Computed values

At the BEEF-vdW level, otavite (CdCO₃) shows a modulus of elasticity in shear (isotropic) of 32.1 GPa, an aggregate Young's modulus of 85.3 GPa, an isotropic Poisson's ratio of 0.331, a c11 of 157 GPa, a c12 of 75.6 GPa and a c13 of 59.8 GPa.
According to PBE, calcite-type MgCO₃ has a calculated minimum direct band gap of 5.67 eV.
According to revPBE, monoclinic ZrO2 (P21/c) has an atomic volume of 12 Å3/atom. Experiment gives it a volume of 11.74 Å³/atom (diffraction).
According to PBEsol, Cs2AgSbCl6 double perovskite (Fm-3m) has a cell parameter a of 10.573 Å. Experimentally, it has a = 10.713 Å (powder X-ray diffraction).
According to rev-vdW-DF2, cubic ZrB₁₂ (Fm-3m) has an atomic volume of 8 Å3/atom. In the lab, ZrB12 (Fm-3m) shows a volume of 7.82 Å³/atom (293 K, diffraction).
According to r²SCAN0, Mn₅Si₃O₁₂ garnet has a calculated band-gap energy of 4.0 eV.
At the r²SCAN+rVV10 level, rutile SnO₂ (P4₂/mnm) shows a B0 of 213 GPa. In the lab, SnO2 (P42/mnm) shows a bulk modulus of 218 GPa (rutile, K' fixed at 7).
At the vdW-DF-cx level, Ti5Ge3 (P63/mcm) shows a magnetic moment of 0.0 μB/atom.
At the PBE+D3 level, wurtzite CdSe shows a formation energy from the elements of -0.6 eV/atom. Measurements on it find a formation enthalpy of -136 kJ/mol.
According to PBE0, monoclinic NbS₂Cl₂ (C2/m) (remark: it relaxed far from the starting structure) has an atomic volume of 26 Å3/atom. Experiment gives it a volume of 21.75 Å³/atom (diffraction).
At the OFR2 level, HgCr2S4 (Fd-3m) shows a formation energy from the elements of -0.7 eV/atom.
At the PBEsol level, rock-salt VN (Fm-3m) shows a calculated band-gap energy of 0.0 eV. Experimentally, it has a band gap of 0 eV (NaCl type, a metal, no gap).